Computed values

r2SCAN run on Ti2Ni3 in Cmcm, +2% uniaxial strain along [100] finished: unit-cell parameter a = 13.53 Å, cell length b = 4.388 Å, c-axis lattice parameter = 4.291 Å, density = 7.086 g cm⁻³, mean nearest-neighbour (NN) spacing = 2.452 Å, d_min(Ni–first shell) = 2.426 Å
PBEsol run on SrPdSb2O6 in R3 finished: unit-cell parameter a = 5.926 Å, c-axis lattice parameter = 14.28 Å, density = 6.119 g cm⁻³, mean nearest-neighbour (NN) spacing = 2.087 Å
r2SCAN run on La3YSc2O6 in C2/m, +0.5% uniaxial strain along [001] finished: unit-cell parameter a = 6.651 Å, cell length b = 11.48 Å, c-axis lattice parameter = 6.678 Å, density = 4.785 g cm⁻³, mean nearest-neighbour (NN) spacing = 2.156 Å, d_min(Y–first shell) = 2.145 Å
r2SCAN run on Y4Sb3Bi in Fmmm finished: unit-cell parameter a = 8.824 Å, cell length b = 8.827 Å, c-axis lattice parameter = 12.47 Å, density = 6.357 g cm⁻³, mean nearest-neighbour (NN) spacing = 3.108 Å
PBEsol run on lanthanum cobalt oxide (LaCoO3) in Imma, at 3 GPa finished: unit-cell parameter a = 5.299 Å, cell length b = 7.485 Å, c-axis lattice parameter = 5.402 Å, density = 7.621 g cm⁻³, mean nearest-neighbour (NN) spacing = 2.000 Å, d_min(La–first shell) = 2.382 Å; vs experiment: LaCoO3 (R-3c) at ambient pressure: density = 7280 kg/m³ (298 K, from lattice constants)
r2SCAN run on FeB-type titanium monoboride, +1.2% biaxial strain in the (010) plane finished: unit-cell parameter a = 6.177 Å, cell length b = 3.038 Å, c-axis lattice parameter = 4.611 Å, density = 4.504 g cm⁻³, mean nearest-neighbour (NN) spacing = 2.084 Å, d_min(Ti–first shell) = 2.363 Å; vs experiment: TiB (Pnma): a = 6.14, b = 3.06, c = 4.57 Å (polycrystal, Debye-Scherrer X-ray powder diffraction, on the paper's own axes); unstrained TiB (Pnma): density = 4.5 g/cm³
PBEsol run on lithium orthotantalate (Li3TaO4) in Pmn21 finished: unit-cell parameter a = 6.562 Å, cell length b = 5.654 Å, c-axis lattice parameter = 4.798 Å, density = 4.958 g cm⁻³, mean nearest-neighbour (NN) spacing = 1.896 Å
r2SCAN+D3(BJ) run on C7H4NiO2S7 in C2/c, at 2 GPa finished: unit-cell parameter a = 11.37 Å, cell length b = 15.64 Å, c-axis lattice parameter = 7.875 Å, density = 2.377 g cm⁻³, mean nearest-neighbour (NN) spacing = 1.441 Å, d_min(H–first shell) = 1.086 Å
r2SCAN run on Ca2FeO3Cl in P4/nmm finished: unit-cell parameter a = 3.836 Å, c-axis lattice parameter = 13.71 Å, density = 3.614 g cm⁻³, mean nearest-neighbour (NN) spacing = 2.183 Å, d_min(O–first shell) = 1.883 Å, d_max from O to its first coordination shell = 1.946 Å; vs experiment: a = 3.839, c = 13.673 Å
r2SCAN run on Cu2GeS2Te in Imm2 finished: unit-cell parameter a = 3.934 Å, cell length b = 11.46 Å, c-axis lattice parameter = 5.548 Å, density = 5.194 g cm⁻³, mean nearest-neighbour (NN) spacing = 2.322 Å
r2SCAN run on Ru3Ir2Ni2 in R-3m finished: unit-cell parameter a = 2.662 Å, c-axis lattice parameter = 44.56 Å, density = 14.66 g cm⁻³, mean nearest-neighbour (NN) spacing = 2.591 Å, d_min(Ni–first shell) = 2.579 Å, d_max from Ni to its first coordination shell = 2.662 Å
r2SCAN run on Ru2NiCu2Al5 in Cm finished: unit-cell parameter a = 11.97 Å, cell length b = 4.139 Å, c-axis lattice parameter = 6.888 Å, density = 6.104 g cm⁻³, mean nearest-neighbour (NN) spacing = 2.451 Å, lattice angle β of the conventional cell = 123.6 deg
r2SCAN+D3(BJ) run on C12H4Cl4S4 in P21/c, at 4 GPa finished: unit-cell parameter a = 3.706 Å, cell length b = 13.43 Å, c-axis lattice parameter = 11.94 Å, density = 2.340 g cm⁻³, mean nearest-neighbour (NN) spacing = 1.403 Å, d_min(C–first shell) = 1.077 Å; vs experiment: C12H4Cl4S4 (P21/c): a = 4.289, b = 13.968, c = 11.991 Å (single crystal, 123.1 K, single-crystal X-ray diffraction, on the paper's own axes)
HSE06 run on BiO2 in C2/c finished: unit-cell parameter a = 12.38 Å, cell length b = 5.129 Å, c-axis lattice parameter = 5.656 Å, density = 9.265 g cm⁻³, mean nearest-neighbour (NN) spacing = 2.097 Å, lattice angle β of the conventional cell = 105.9 deg; vs experiment: a = 12.367, b = 5.118, c = 5.567 Å (powder diffraction, on the paper's own axes)
r2SCAN+D3(BJ) run on C4H2N2O4 in P21/c, at 4.5 GPa finished: unit-cell parameter a = 4.771 Å, cell length b = 8.363 Å, c-axis lattice parameter = 6.092 Å, density = 2.326 g cm⁻³, mean nearest-neighbour (NN) spacing = 1.152 Å, d_min(C–first shell) = 1.210 Å; vs experiment: C4H2N2O4 (P21/c): a = 5.163 Å (single crystal, 293 K, single-crystal X-ray diffraction, on the paper's own axes)
HSE06 run on CaAgTeF in P4/nmm, +1% uniaxial strain along [001] finished: unit-cell parameter a = 4.162 Å, c-axis lattice parameter = 9.752 Å, density = 5.791 g cm⁻³, mean nearest-neighbour (NN) spacing = 2.660 Å, d_min(Ca–first shell) = 2.417 Å, d_max from Ca to its first coordination shell = 2.417 Å
r2SCAN run on Ti3Nb3Ge4 in Amm2, -2% biaxial strain in the (001) plane finished: unit-cell parameter a = 3.438 Å, cell length b = 9.419 Å, c-axis lattice parameter = 9.808 Å, density = 7.453 g cm⁻³, mean nearest-neighbour (NN) spacing = 2.560 Å, d_min(Nb–first shell) = 2.625 Å
r2SCAN run on γ-Cu3Sn, at 4 GPa finished: unit-cell parameter a = 6.027 Å, density = 9.384 g cm⁻³, mean nearest-neighbour (NN) spacing = 2.610 Å, d_min(Sn–first shell) = 2.610 Å, d_max from Sn to its first coordination shell = 2.610 Å, relative volume variation = -2.908 %; vs experiment: Cu3Sn (D0_3, Fm-3m) at ambient pressure: a = 6.117 Å; Cu3Sn (orthorhombic Cu3Ti type, Pmmn) at ambient pressure: density = 8.9 g/cm³
r2SCAN+rVV10 run on Si6C5Sn in P3m1, at 0.5 GPa finished: unit-cell parameter a = 2.934 Å, c-axis lattice parameter = 20.31 Å, density = 3.809 g cm⁻³, mean nearest-neighbour (NN) spacing = 1.915 Å, d_min(Sn–first shell) = 2.696 Å, d_max from Sn to its first coordination shell = 2.934 Å
r2SCAN run on Pd2B in Pnnm, at 4 GPa finished: unit-cell parameter a = 4.680 Å, cell length b = 5.109 Å, c-axis lattice parameter = 3.131 Å, density = 9.921 g cm⁻³, mean nearest-neighbour (NN) spacing = 2.101 Å, average Pd-site bond length (3 nearest neighbors) = 2.108 Å; vs experiment: Pd2B (Pnnm): a = 4.692, b = 5.127, c = 3.11 Å (diffraction, on the paper's own axes); Pd2B (orthorhombic, Pnnm) at ambient pressure: density = 9.93 g/cm³ (theoretical density from lattice)
PBEsol run on TiPdAu in I4mm finished: unit-cell parameter a = 3.335 Å, c-axis lattice parameter = 8.475 Å, density = 12.37 g cm⁻³, mean nearest-neighbour (NN) spacing = 2.707 Å
PBEsol run on KSmO2 in R-3m finished: unit-cell parameter a = 3.532 Å, c-axis lattice parameter = 18.40 Å, density = 5.549 g cm⁻³, mean nearest-neighbour (NN) spacing = 2.456 Å, d_min(K–first shell) = 2.795 Å, d_max from K to its first coordination shell = 2.795 Å; vs experiment: a = 3.55, c = 18.55 Å (α-NaFeO2 type, X-ray powder diffraction), density = 5.45 g/cm³ (α-NaFeO2 type, X-ray density)
r2SCAN+D3(BJ) run on C4H9N7 in P21/m, at 4 GPa finished: unit-cell parameter a = 6.656 Å, cell length b = 6.008 Å, c-axis lattice parameter = 7.481 Å, density = 1.726 g cm⁻³, mean nearest-neighbour (NN) spacing = 1.129 Å, d_min(H–first shell) = 1.016 Å; vs experiment: C4H9N7 (P21/m): a = 7.004, b = 7.018, c = 7.719 Å (single crystal, 273.15 K, single-crystal X-ray diffraction, on the paper's own axes)
r2SCAN run on Ga8P4As3Sb in P3m1 finished: unit-cell parameter a = 3.956 Å, c-axis lattice parameter = 26.15 Å, density = 4.817 g cm⁻³, mean nearest-neighbour (NN) spacing = 2.403 Å
r2SCAN run on Ta7Mo in R-3m, +2.4% uniaxial strain along [1-100] finished: unit-cell parameter a = 4.709 Å, c-axis lattice parameter = 22.71 Å, density = 15.84 g cm⁻³, mean nearest-neighbour (NN) spacing = 2.801 Å, d_min(Mo–first shell) = 2.776 Å, d_max from Mo to its first coordination shell = 2.895 Å
r2SCAN run on AuAsSe in P21/m, at 4.5 GPa finished: unit-cell parameter a = 3.901 Å, cell length b = 3.715 Å, c-axis lattice parameter = 8.106 Å, density = 9.926 g cm⁻³, mean nearest-neighbour (NN) spacing = 2.552 Å, relative volume variation = -6.144 %
r2SCAN+D3(BJ) run on V2TiReS8 in Pmm2, Pmm2 order with 0% unlike pairs finished: unit-cell parameter a = 3.174 Å, cell length b = 12.09 Å, c-axis lattice parameter = 5.554 Å, density = 4.617 g cm⁻³, mean nearest-neighbour (NN) spacing = 2.365 Å
r2SCAN run on Mg2Hf2Pt4SbAs3 in C2, -0.8% biaxial strain in the (001) plane finished: unit-cell parameter a = 8.621 Å, cell length b = 12.29 Å, c-axis lattice parameter = 6.126 Å, density = 10.90 g cm⁻³, mean nearest-neighbour (NN) spacing = 2.643 Å, d_min(Mg–first shell) = 2.644 Å
HSE06 run on tetragonal perovskite potassium niobium oxide finished: unit-cell parameter a = 3.955 Å, c-axis lattice parameter = 4.135 Å, density = 4.620 g cm⁻³, mean nearest-neighbour (NN) spacing = 2.078 Å, d_min(Nb–first shell) = 1.821 Å, d_max from Nb to its first coordination shell = 2.315 Å; vs experiment: a = 3.997, c = 4.064 Å (tetragonal, phase above 224 C); KNbO3 (Amm2): density = 4.59 g/cm³ (298 K)
r2SCAN run on LaSn2BiO6 in R-3 finished: unit-cell parameter a = 6.422 Å, c-axis lattice parameter = 14.01 Å, density = 6.784 g cm⁻³, mean nearest-neighbour (NN) spacing = 2.177 Å, d_min(Sn–first shell) = 2.236 Å, d_max from Sn to its first coordination shell = 2.236 Å
r2SCAN run on Mo2GaC MAX phase in P63/mmc finished: unit-cell parameter a = 3.063 Å, c-axis lattice parameter = 13.07 Å, density = 8.557 g cm⁻³, mean nearest-neighbour (NN) spacing = 2.275 Å, d_min(Ga–first shell) = 2.749 Å, d_max from Ga to its first coordination shell = 3.063 Å; vs experiment: a = 3.01, c = 13.18 Å (MAX phase), density = 8.79 g/cm³ (theoretical density from lattice parameters)
r2SCAN run on TiNi4Al5 in P4/mmm, -2% biaxial strain in the (001) plane finished: unit-cell parameter a = 2.801 Å, c-axis lattice parameter = 15.76 Å, density = 5.607 g cm⁻³, mean nearest-neighbour (NN) spacing = 2.498 Å, d_min(Al–first shell) = 2.463 Å, d_max from Al to its first coordination shell = 2.468 Å